Computed values

face-centered cubic strontium
functional: r2SCAN meta-GGA
volume: 56.7 Å³/atom
experiment: volume = 56.32 Å³/atom (diffraction)

trigonal Al1 Pt1 Ti2 (P3m1, No. 156)
functional: r2SCAN+SOC
volume: 16.0 Å³/atom

AlB2N2P (I-4m2)
functional: DFT-LDA
hole conductivity effective mass (directional harmonic mean): 0.375 m0

hexagonal titanium (P6/mmm, No. 191)
functional: r2SCAN meta-GGA
remark: without LO-TO splitting
highest-frequency Γ mode without LO–TO splitting: 235 1/cm

bcc molybdenum
functional: DFT (PBEsol)
electronic mean free path at T = 300 K: 12.68 nm

D022 TiAl3 (I4/mmm)
functional: r2SCAN meta-GGA
lowest optical phonon frequency at Γ (imaginary shown as negative): 206.1 1/cm
300 K lattice-scattering resistivity in the basal plane: 9.234 μΩ·cm
phonon resistivity ρph parallel to c at T = 300 K: 10.09 μΩ·cm
electron-phonon mass enhancement parameter λ: 0.169
electronic mean free path at T = 300 K: 16.05 nm
experiment: TiAl3 (I4/mmm): resistivity = 20 μΩ cm (film, approximate value)

antifluorite Rb2Se (Fm-3m)
functional: HSE06 hybrid DFT
theoretical band gap: 2.77 eV

hexagonal lanthanum(III) chloride (P6_3/m, No. 176)
functional: PET-OMAD-S (machine-learned potential)
volume: 27.3 Å³/atom

1T-tin(IV) sulfide, at 1.5 GPa
functional: PBE+D3(BJ)
Hill shear modulus: 28.15 GPa
Young's modulus (Voigt–Reuss–Hill average): 70.83 GPa
single-crystal elastic constant C11: 138.1 GPa
single-crystal elastic constant C12: 39.54 GPa
single-crystal elastic constant C13: 24.78 GPa

NaCl-type barium telluride, -2% biaxial strain in the (110) plane
functional: mBJ
hole conductivity effective mass (directional harmonic mean): 0.462 m0

rock salt lanthanum monosulfide (Fm-3m, No. 225), +1% biaxial strain in the (001) plane
functional: PBE+D3(BJ)
volume: 25.0 Å³/atom
experiment: unstrained LaS (Fm-3m): volume = 25.08 Å³/atom (diffraction)

rosiaite-type lead metaantimonate, -1% biaxial strain in the (0001) plane
functional: DFT (PBEsol)
lattice strain perpendicular to the (0001) planes: 1.180 %